formula	space group	system	expt.	functional	remark	result
Ti6CSb2	Fm-3m	(111) surface, 4.8 Å film	-	r²SCAN	-	work function 4.07 eV
ZrHf<sub>3</sub>C<sub>2</sub>N<sub>2</sub>	R3m	(11-20) surface plane, d<sub>slab</sub> = 4.8 Å	-	GGA-PBEsol	-	work function 3.50 eV
FeNb2S6	-	Se substituting for S (site 1 of 3) in a sheet, 1 in 18	-	vdW-DF-C09	-	work function 5.76 eV
RuPtZnAl	F-43m	-	-	rev-vdW-DF2	-	electronic DOS in a window of about ±0.2 eV centered on the Fermi energy 0.295 states/eV per atom; ⟨v<sub>F</sub>⟩ 7.789 10⁵ m/s
Al<sub>7</sub>N<sub>2</sub>As<sub>5</sub>	Cm	-	-	r2SCANh	-	computed largest energy gap near the Fermi level 0.549 eV; computed HOMO-LUMO gap 0.549 eV
Nb5Cu4Si4	I4/m	Pd substituting for Cu, 1 in 12	-	GGA-PBEsol	-	substitutional energy -0.45 eV
Pd<sub>8</sub>Nb	I4/mmm	-	-	TM	-	electronic DOS in a window of about ±0.2 eV centered on the Fermi energy 0.804 states/eV per atom
AlMoHf<sub>6</sub>	I4/mmm	(100) surface plane, d<sub>slab</sub> = 11.3 Å	-	r²SCAN	-	work function 4.09 eV
Ga<sub>3</sub>RhLa	I4mm	(100) surface plane, d<sub>slab</sub> = 4.3 Å	-	PET-OMAD-S (machine-learned potential)	-	E<sub>surf</sub> 1.06 J/m²
GaSrBa<sub>2</sub>	P4/mmm	(110) surface plane, d<sub>slab</sub> = 5.8 Å	-	GGA-PBEsol	-	electronic DOS in a window of about ±0.2 eV centered on the Fermi energy 1.144 states/eV per atom
VMo<sub>3</sub>S<sub>6</sub>Se<sub>2</sub>	P-6m2	neutral hydrogen interstitial (H<sub>i</sub>), periodic cell with 36 atoms	-	r2SCAN+rVV10	-	total spin moment m<sub>s</sub> of the cell 1.975 μ_B; largest on-site spin moment 0.556 μ_B
Al<sub>2</sub>Ga<sub>3</sub>Sc<sub>3</sub>N<sub>8</sub>	Cmm2	neutral gallium vacancy (V<sub>Ga</sub>) (site 2 of 2), 32-atom supercell, referenced to the pure elements	-	MACE-MPA-0 (machine-learned potential)	-	E<sub>form</sub> 6.33 eV
ZrTiMoO6	P1	-	-	SCAN+rVV10	-	net magnetization 0.22 Bohr magnetons per atom
AgLa<sub>2</sub>F<sub>8</sub>	C2/m	(010) surface plane, d<sub>slab</sub> = 16.9 Å	-	WC	doubtful: it includes the strain energy of another functional's geometry	E<sub>surf</sub> 0.49 J/m²
ZnRh<sub>5</sub>	-	(101) surface slab, around 10 Å thick, {331} surface in the parent cubic setting, substitutional Pt on the outermost Rh sites	-	SOGGA	-	computed energy gap 0.00 eV
LaFeSi	P4/nmm	-	a = 4.11, c = 7.16 Å (tetragonal layered 111-type, powder X-ray diffraction)	GGA-PBEsol	-	a 4.048 Å; c 7.025 Å; D<sub>calc</sub> 6.428 g/cm³; mean NN distance 2.531 Å; average distance between La and its 10 nearest neighbours 3.121 Å
ReCs<sub>2</sub>FBr<sub>5</sub>	I4mm	(100) surface plane, d<sub>slab</sub> = 14.9 Å	-	r2SCAN+D3(BJ)	not the ground state	net magnetization 0.33 Bohr magnetons per atom
Ni5GeSi	P4/mmm	Sn substituting for Ge, 1 in 4	-	GGA-PBEsol	-	electronic DOS in a window of about ±0.4 eV centered on the Fermi energy 0.453 states/eV per atom
Mo2 Nb1 Te8 W1	Pm	antimony on the tellurium site (SbTe) (site 7 of 8), 1/32 substitution	-	r2SCAN+D3(BJ)	-	a 6.452 Å; cell length b 3.506 Å; c 13.65 Å; average bond length at the dopant site (3 nearest neighbors) 2.784 Å; ΔV/V (per-atom volumes) 0.402 %
Ni<sub>2</sub>SeTe<sub>2</sub>	P-1	(001) surface plane, d<sub>slab</sub> = 9.9 Å	-	SevenNet-0 (machine-learned potential)	-	E<sub>surf</sub> 0.03 J/m²
ScAu5	C2/m	(010) surface, 6.1 Å film	-	MS1	-	electronic DOS in a window of about ±0.2 eV centered on the Fermi energy 0.442 states/eV per atom
Cd4HgSeTe4	Imm2	-	-	GGA-PBEsol	-	Debye temperature Θ<sub>D</sub> from the average sound velocity 157.3 K
Sr5S4Se	C2/m	(100) surface, 12.3 Å film	-	GGA-PBEsol	-	IP 3.45 eV
Rb4Hg2O	C2/m	(010) surface, 10.7 Å film	-	r²SCAN	-	electronic DOS in a window of about ±0.2 eV centered on the Fermi energy 0.537 states/eV per atom